Simulation summary

Compound; Symmetry; Case; experimental value; Theory; Remark; Result
monoclinic MnCoSn4; No. 12; Fe_Co, 1 in 4; -; PET-OMat-S (machine-learned potential); doubtful; energy of substitution 0.06 eV
Cu4Zn2SnPbS8; Pm; -; -; DFT (r2SCAN); -; formation energy from the elements -0.52 eV atom⁻¹
monoclinic K3BP2; No. 15; (110) surface plane, 6.2 Å film; -; HISS; -; ionization energy 3.36 eV
ZrN; P-62m; -; ZrN (Fm-3m): volume = 11.99 Å³/atom (diffraction); DFT (PBEsol); -; volume per atom 12.9 Å^3/atom
V8Ir; I4/mmm; -; -; SevenNet-l3i5 (machine-learned potential); -; volume per atom 13.8 Å^3/atom
ZrIrPt2; P4/mmm; neutral N interstitial, 32-atom cell; -; DFT (PBEsol); -; DOS within ~0.4 eV of E_F 0.483 states/eV per atom
Ra2Si; Fm-3m; (311) surface, 9.7 Å film; -; DFT (PBEsol); -; surface energy per unit area 0.40 J m⁻²
La3Pt2Cu4; -; (001) film, about 8 Å thick ({10-11} on the underlying hexagonal axes), with Ni for the outermost Cu; -; DFT (r2SCAN); -; vacuum work function 2.90 eV
orthorhombic NbW4Mo2; No. 42; (100) surface plane, 7.9 Å film; -; rev-vdW-DF2; -; vacuum work function 4.18 eV
monoclinic Mg9LaY2; No. 12; neutral Vac_Mg (site 2 of 3), 36-atom cell, from the pure elements; -; optB88-vdW; doubtful: it includes the strain energy of another functional's geometry; formation enthalpy 0.80 eV
triclinic CaCrP2O7; No. 2; -; -; DFT (r2SCAN); not the ground state; largest atomic spin magnetic moment 3.281 Bohr magnetons
Ag2Cu7; C2/m; (100) surface, 15.6 Å film; -; DFT (r2SCAN); -; "average distance from each atom to its closest neighbor 2.519 angstrom; distance between the top and bottom atomic planes of the slab 13.75 angstrom; shortest interatomic distance 2.445 angstrom"
tetragonal Na2CdSnS4; No. 82; Sr_Na (site 2 of 2), 1 in 8; -; r2SCAN+D3(BJ); doubtful; "net magnetic moment of the simulation cell (spin only) 0.441 Bohr magnetons; largest atomic spin magnetic moment 0.037 Bohr magnetons"
trigonal SrCu2SnSb2; No. 164; neutral Vac_Sb, 24-atom cell; -; hybrid DFT (HSE06); -; DOS within ~0.4 eV of E_F 0.300 states/eV per atom
trigonal Zr5Te6; No. 164; P_Te (site 3 of 3), 1 in 18; -; PET-MAD-S 1.6 (machine-learned potential); -; energy of substitution -0.30 eV
rhombohedral AuBi2Sb; No. 166; -; -; PET-OMAD-S (machine-learned potential); -; formation energy from the elements 0.01 eV atom⁻¹
tetragonal Ti4TaRu3Al2; No. 99; (110) surface plane, 6.4 Å film; -; DFT (PBEsol); -; DOS within ~0.2 eV of E_F 0.700 states/eV per atom
orthorhombic ordered Cd0.5Zn0.5O; No. 33; (010) surface plane, 10.3 Å film; -; hybrid DFT (HSE06); -; calculated minimum vertical band gap 2.084 eV
hexagonal Ta4B7P; No. 191; far pair; -; DFT (r2SCAN); doubtful; pair interaction energy E_int (negative values indicate attraction) -1.333 eV
orthorhombic HfCoSi; No. 62; (001) surface plane, 14.0 Å film; -; DFT (r2SCAN); -; DOS within ~0.2 eV of E_F 0.776 states/eV per atom
tetragonal La9AlSn2; No. 123; neutral Al_Sn, 24-atom cell, from the pure elements; -; hybrid DFT (HSE06); doubtful: it includes the strain energy of another functional's geometry; formation enthalpy 1.22 eV
Mo2SeTe3; Pm; sheet, 2 layers; -; rVV10; -; cleavage energy E_cl 0.44 J m⁻²
orthorhombic Y6PdNi; No. 26; Ti_Y (site 2 of 4), 1 in 24; -; vdW-DF2; doubtful; "net magnetic moment of the simulation cell (spin only) 0.005 Bohr magnetons; largest atomic spin magnetic moment 0.006 Bohr magnetons"
wolframite-type ScNbO4; P2/c; -; -; hybrid DFT (HSE06); -; shortest interatomic distance 1.872 angstrom
YPd7; Fm-3m; -; -; GAM; doubtful; DOS within ~0.4 eV of E_F 1.145 states/eV per atom
Zr4Rh4InGa3; Imm2; -; -; hybrid DFT (HSE06); doubtful: it includes the strain energy of another functional's geometry; formation energy from the elements -0.82 eV atom⁻¹
monoclinic RhPoBr; No. 12; -; -; HSE06+D3; -; "lattice parameter a 13.49 angstrom; lattice parameter b 3.796 angstrom; c-axis length 6.859 angstrom; density ρ 8.463 g/cm^3; average distance from each atom to its closest neighbor 2.630 angstrom; conventional unit cell angle β 118.9 deg"
monoclinic La6PtSe5; No. 12; -; -; DFT (PBEsol); -; elastic-constant Debye temperature T_D 239.5 K
monoclinic ordered Cs0.4Li0.6Br; No. 12; (010) surface plane, 8.7 Å film; -; DFT (r2SCAN); -; electron affinity 1.32 eV
monoclinic ordered In0.5Ga1.5NSb; No. 5; -; -; DFT (r2SCAN); -; formation energy from the elements -0.07 eV atom⁻¹
TiAuZn2; -; (110) film, about 9 Å thick, with Ag for the outermost Zn; -; DFT (PBEsol); -; "average distance from each atom to its closest neighbor 2.649 angstrom; out-of-plane distance between the outermost atoms 7.634 angstrom; substituent–host nearest-neighbor distance in the film 2.732 angstrom"
orthorhombic EuNiSi2; No. 63; (001) surface plane, 4.0 Å film; -; DFT (PBEsol); not the ground state; vacuum work function 3.71 eV